Computed values

Compound & Symmetry & Case & Functional & Result & experiment \\
\hline
C26H16O2 & P21/c & +2% biaxial strain in the (010) plane & r2SCAN+D3(BJ)-ATM & volume per atom 9.9 Å³ per atom & unstrained C26H16O2 (P21/c): volume = 10.26 Å³/atom (296 K, diffraction) \\
trigonal HgMg₂S₃ & P3m1, No. 156 & - & PET-OMat-S (machine-learned potential) & volume per atom 24.3 Å³ per atom & - \\
orthorhombic MgRh₄Ga₃ & Cmmm, No. 65 & - & PET-OMAD-S (machine-learned potential) & volume per atom 13.6 Å³ per atom & - \\
Hf2TiS6 & C2/m & - & r2SCAN+D3(BJ) & calculated bandgap 0.72 eV & - \\
trigonal CsRbCaFeH₆ & P3m1, No. 156 & - & N12-SX & average electron effective mass 0.58 mₑ & - \\
orthorhombic ZrVW & Imma, No. 74 & - & PET-MAD-S 1.6 (machine-learned potential) & volume per atom 17.6 Å³ per atom & - \\
trigonal ordered Ga₀.₂₅Al₀.₇₅Sb₀.₂₅As₀.₇₅ & P3m1, No. 156 & - & r2SCAN & B0 68 GPa & - \\
rhombohedral Al₇P₄Sb₃ & R3, No. 146 & -2% biaxial strain in the (11-20) plane & HSE06 & unit-cell parameter c 9.776 angstrom; crystallographic density Dx 3.466 g/cm^3; ⟨dNN⟩ 2.412 angstrom; distance from antimony to the closest atom in its first coordination shell 2.599 angstrom; largest Sb–ligand distance in the first coordination shell 2.643 angstrom; strain component in the direction normal to (112̄0) 1.361 % & - \\
NbMn2Ga & Fm-3m & on the lattice of MoMn2Ga & r2SCAN+rVV10 & calculated bandgap 0.00 eV & - \\
orthorhombic NbWMo₄ & Cmmm, No. 65 & - & SevenNet-0 (machine-learned potential) & heat of formation -0.11 eV per atom & - \\
trigonal CaZn₂O₃ & P3m1, No. 156 & - & HSE06@PBE & calculated bandgap 2.91 eV & - \\
SrCu2GeSb2 & P-3m1 & -2% biaxial strain in the (0001) plane & PBEsol & volume per atom 21.5 Å³ per atom & - \\
monoclinic Fe₃Co₂Ni₇ & C2, No. 5 & +2% biaxial strain in the (001) plane & PBEsol & net magnetic moment μ 1.33 Bohr magnetons per atom & - \\
monoclinic Ba₂SrIn₂As₄ & C2/m, No. 12 & +0.8% biaxial strain in the (001) plane & HSE06 & unit-cell edge length a 16.89 angstrom; lattice parameter b 4.387 angstrom; unit-cell parameter c 7.864 angstrom; crystallographic density Dx 5.375 g/cm^3; ⟨dNN⟩ 2.855 angstrom; distance from indium to the closest atom in its first coordination shell 2.598 angstrom & - \\
tetragonal LiIn₃As₂S₂ & P4̄m2, No. 115 & - & PBEsol & calculated bandgap 0.33 eV & - \\
monoclinic In₆NSb₂PAs₂ & Cm, No. 8 & +2.4% biaxial strain in the (001) plane, other dimensions held & r2SCAN & density of states N(E) averaged over approximately EF ± 0.4 eV 0.122 states/eV per atom; energy relative to the unstrained structure 12.33 meV per atom; mean biaxial stress (tension positive) 2.844 GPa & - \\